First-principles data

crystal  symmetry  case  experiment  method  remark  result
monoclinic LiO2Y  -  (1 1 0)-oriented surface  -  r2SCAN meta-GGA  -  E_surf 1.0 J/m2
CHo2Te  R-3m  (10-17)-oriented surface  -  r2SCAN+rVV10  -  E_surf 1.0 J/m2
Bi2O2S  Pnnm  -  -  HSE06 hybrid DFT  -  computed E_g 1.5 eV
CoSeO4·5H2O  P-1  -  -  r2SCAN+rVV10  -  ΔE_f -1.0 eV per atom
ZnGa3Sb4  I-42m  -  -  r2SCAN meta-GGA  -  ΔE_f -0.2 eV per atom
F7ScSr2  P2_1/c  -  -  r2SCAN meta-GGA  -  bulk modulus K 77 GPa
CrNb4Si3  I4/mcm  -  -  DFT (PBEsol)  -  shear modulus of elasticity 114 GPa; elastic modulus (E) 290 GPa
In2N2TaTi3  P3m1  (10-10)-oriented surface  -  r2SCAN meta-GGA  -  E_surf 1.5 J/m2
CrF7Pb2  P2_1/c  -  -  r2SCAN+U  -  ΔE_f -2.8 eV per atom
Na2CdCl4  Pbam  -  -  HSE06 hybrid DFT  -  computed lowest direct bandgap 5.15 eV
Si3Ti2Zr3  P6_3/mcm  -  -  r2SCAN meta-GGA  -  volume per atom 18 Å^3/atom
BaF4OV  Fdd2  -  -  derived from the RPA on the spins' coupling (on r2SCAN+U's orbitals)  too small to rank the orders  RPA stabilisation of the most favourable antiparallel state with respect to the ferromagnet 0.0 meV per magnetic atom
O6ScY3  R-3  -  -  HSE06 hybrid DFT  -  computed E_g 6.2 eV
wurtzite ZnTe  P63mc  -  volume 27.59 Å³/atom (diffraction); ZnTe (zincblende, F-43m): bulk modulus 51 GPa  AFQMC on the volume (with the RPA's size correction)  -  auxiliary-field QMC bulk modulus B 52.3 GPa; volume from auxiliary-field quantum Monte Carlo 28.38 Å^3/atom; auxiliary-field quantum Monte Carlo correction to the volume -0.7 %
CuSSeY  P3m1  -  -  r2SCAN meta-GGA  -  volume per atom 22 Å^3/atom
Rh2InSi  Pmmn  -  -  r2SCAN meta-GGA  -  ΔE_f -0.7 eV per atom
zinc blende AgI  -  -  band gap 2.8 eV (zincblende)  HSE06 hybrid DFT  -  computed lowest direct bandgap 2.50 eV; computed E_g (with SOC) 2.23 eV
LiMnO4·3H2O  P6_3mc  (10-10)-oriented surface, without spin polarization  -  r2SCAN+rVV10  -  E_surf 0.3 J/m2
LaSiTe3  R-3  -  -  r2SCAN+rVV10  -  bulk modulus K 21 GPa
ScV2O4  I41/amd  (001) surface  -  r2SCAN meta-GGA  -  E_surf 1.8 J/m2
CaMnSe2  R-3m  -  -  HSE06 hybrid DFT  -  computed E_g 2.7 eV
Ir3MnY2  P6_3/mmc  (0001)-oriented surface  -  r2SCAN meta-GGA  -  E_surf 1.9 J/m2
chalcopyrite AlCuSe2  -  -  band gap 2.7 eV (chalcopyrite, direct)  HSE06 hybrid DFT  -  computed E_g 2.3 eV
L12 Mn3Sb  Pm-3m  (221) surface  -  r2SCAN meta-GGA  -  E_surf 1.1 J/m2
Ca2CuGe2  C2/m  -  -  the RPA on formation and cohesion (on r2SCAN's orbitals)  -  RPA atomization energy per atom 3.36 eV per atom; energy of formation from the elements within the RPA -0.536 eV per atom
As4Sr3  Fdd2  -  -  r2SCAN meta-GGA  -  total magnetic moment per atom 0.0 μB per atom
Be2Te3Zn  Cc  -  -  HSE06+D3  -  computed E_g 2.6 eV
Na2Pb2Ge2O7  P-3  -  -  r2SCAN meta-GGA  -  total magnetic moment per atom 0.0 μB per atom
C2HfTi  R-3m  -  -  the RPA on formation and cohesion (on r2SCAN's orbitals)  -  RPA atomization energy per atom 7.24 eV per atom
V2SiO5  I41/amd  -  -  HSE06 hybrid DFT  -  computed E_g 3.0 eV
CdCu9K2O26V6  Pm  -  -  r2SCAN+U  -  ΔE_f -1.7 eV per atom
orthorhombic perovskite AlErO3  -  -  -  HSE06 hybrid DFT  -  volume per atom 10 Å^3/atom